Ga substituting for Ge in CaNiAgGe in P4/nmm (1 in 8) was studied in DFT-PBEsol, where its near-Fermi-level density of states (DOS, window half-width ≈ 0.4 eV) equals 0.595 states/eV per atom. A neutral Sc vacancy (next to 1 Se, 2 Si and 3 Te) in rhombohedral Sc8Si3Te4Se in R-3m (32-atom supercell, referenced to the pure elements) was studied in DFT-PBEsol, where its E_f equals 3.1 eV. Within HSE12s, Pt in Fm-3m is found to have a theoretical bandgap of 0.0 eV. In the lab, it shows a band gap of 0 eV (a metal, no gap). the (100) orthorhombic Ag2S3 surface in Fdd2 (d_slab = 15.0 Å) was studied in DFT-PBEsol, where its ionization potential (IP) equals 5.3 eV. Within DFT-PBEsol, the (001) surface of YAsTe in Pnma (8.0 Å film) is found to have a mean NN distance of 2.814 Å, a slab thickness between the outermost nuclei of 7.348 Å and a shortest interatomic distance of 2.595 Å. Within r²SCAN+D3(BJ), Mn incorporated on the In sublattice (site 1 of 2) in epsilon-indium monoselenide (1 out of 16) is found to have an a-axis length of 4.035 Å, a c of 16.61 Å, an average bond length at the dopant site (4 nearest neighbors) of 2.555 Å and a ΔV_atom/V_atom of -0.969 %. monoclinic CdZn2S2Se in Cm was studied in DFT (r2SCAN), where its a-axis length equals 6.894 Å, its b equals 3.980 Å and its c equals 19.81 Å. Within DFT (r2SCAN), Sn incorporated on the As sublattice in cubic Ba2ScAsO6 in Fm-3m (1 out of 4) is found to have a substitutional energy of 0.4 eV. monoclinic CaAlGeO4F in C2/c was studied in DFT (r2SCAN), where its hole effective mass (harmonic mean over directions) equals 2.453 m0, its Hill-averaged shear modulus G_H equals 64.29 GPa, its VRH Young's modulus equals 164.5 GPa, its Poisson's ratio (Hill) equals 0.280, its polycrystalline longitudinal sound velocity equals 7.199 km/s and its transverse acoustic velocity v_T in polycrystalline form equals 3.982 km/s. Ta incorporated on the vanadium sublattice in cubic VNi3Se4 in P-43m (1 out of 4) was studied in DFT-PBEsol, where its near-Fermi-level density of states (DOS, window half-width ≈ 0.4 eV) equals 0.849 states/eV per atom. The (110) facet of cubic silver antimony telluride (AgSbTe2) in Fd-3m (d_slab = 9.0 Å) was studied in DFT (r2SCAN), where its mean NN distance equals 2.889 Å, its slab thickness between the outermost nuclei equals 6.099 Å and its shortest interatomic distance equals 2.833 Å. Within DFT (r2SCAN), Se incorporated on the S sublattice in rhombohedral CuHfNS in R-3m (1 out of 8) is found to have an a-axis length of 3.641 Å, a c of 29.59 Å, an average bond length at the dopant site (4 nearest neighbors) of 2.456 Å and a ΔV_atom/V_atom of 1.032 %. Within hybrid DFT (HSE06), the (010) orthorhombic NaLiTe surface in Pnma (d_slab = 9.1 Å) is found to have a specific surface energy of 0.4 J m-2. A neutral Ti-on-Nb antisite (site 2 of 3) in Ti4Nb3 in P21/m (28-atom cell, Nb-rich) was studied in WC (remark: doubtful: it includes the strain energy of another functional's geometry), where its E_f equals 0.0 eV. A film, in (100) orientation, of Au3Ag8 (thickness ≈ 9 Å, indexed as {510} in the underlying cubic cell, Zn substituted for the outermost Ag) was studied in DFT (LDA), where its workfunction equals 4.3 eV. the (100) tetragonal CsRbH2Cl4 surface in I422 (d_slab = 10.7 Å) was studied in hybrid DFT (HSE06), where its specific surface energy equals 0.1 J m-2.